| Formula | Space group | Case | measured | Theory | Remark | Cell volume per atom [Å³ per atom] |
|---|---|---|---|---|---|---|
| Co2 Mo1 | No. 71 | - | - | r²SCAN | doubtful | 12 |
| Mg5 S1 Te4 | No. 44 | - | - | GGA-PBEsol | - | 31 |
| TeO₃ (tellurium trioxide) | No. 182 | - | TeO3 (R-3c): volume = 11.35 Å³/atom (diffraction) | r²SCAN | - | 11 |
| Co1 Cu1 Sr2 | No. 160 | - | - | LDA | - | 27 |
| Hf2 Mo1 | No. 164 | - | - | SevenNet-l3i5 (machine-learned potential) | - | 20 |
| In3NbO4 | Imm2 | - | - | r²SCAN | - | 19 |
| Mg3CdO4 | P-6m2 | - | - | HSE | - | 12 |
| Ge1 S4 Sb2 | No. 166 | -3% (0001) biaxial strain | - | rVV10 | - | 23 |
| Ga1 Mg2 Si1 | No. 38 | ε_[100] = -0.75%, uniaxial | - | GGA-PBEsol | - | 19 |
| Ag1 Au5 | No. 65 | ε_[010] = +1%, uniaxial | - | HSE | - | 18 |
| GaSb (gallium antimonide) | No. 136 | - | - | LDA | - | 29 |
| Li1 S5 Se3 | No. 1 | - | - | BEEF-vdW | doubtful: this method may have relaxed the cell to another structure than the given one | 25 |
| C2 P1 Si1 Zr4 | No. 187 | - | - | HSE | - | 16 |
| Al1 Pd1 Sb1 | No. 216 | - | - | SevenNet-l3i5 (machine-learned potential) | - | 20 |
| RhNi2Ag3 | P4/mmm | - | - | MACE-MPA-0 (machine-learned potential) | - | 15 |
| In2Al2NSb3 | Pmm2 | - | - | r²SCAN+SOC | - | 26 |
| C4 Nb1 Ta1 V2 | No. 47 | - | - | GGA-PBEsol | - | 10 |
| Al4 As2 P1 Sb1 | No. 25 | - | - | GGA-PBEsol | - | 24 |
| In3GaAlAs5 | Cm | - | - | LDA | - | 25 |
| Ba1 Ga1 O1 P1 | No. 156 | - | - | r²SCAN | - | 22 |
| In1 N4 Sc1 Y2 | No. 123 | -1.5% (001) biaxial strain | - | PET-MAD-S 1.6 (machine-learned potential) | - | 13 |
| Ga2 Se6 Zn3 | No. 146 | ε_[0001] = -1%, uniaxial | - | SG4 | - | 23 |
| PbO (lead monoxide) | No. 186 | - | PbO (P4/nmm): volume = 19.64 Å³/atom (2 K, diffraction) | r²SCAN+rVV10 | - | 21 |
| Heusler NbRu2Ga | Fm-3m | - | - | GGA-PBEsol | - | 14 |
| CsCdHgGaSe4 | C2 | - | - | r²SCAN | - | 32 |
| HfRuFe4 | F-43m | - | - | HSE | - | 14 |
| Au3 Mg2 W1 | No. 123 | - | - | GGA-PBEsol | - | 17 |
| La2ScIn3Te6 | Cm | - | - | GGA-PBEsol | - | 34 |
| Au1 Ba1 I1 O2 Sr1 | No. 12 | - | - | GGA-PBEsol | - | 26 |
| Ti2AgPdGa2 | P-6m2 | - | - | SCAN | - | 15 |
| As1 Au1 Te4 | No. 12 | - | - | GGA-PBEsol | - | 26 |
| HfMoGa | I4mm | - | - | vdW-DF3-opt2 | - | 17 |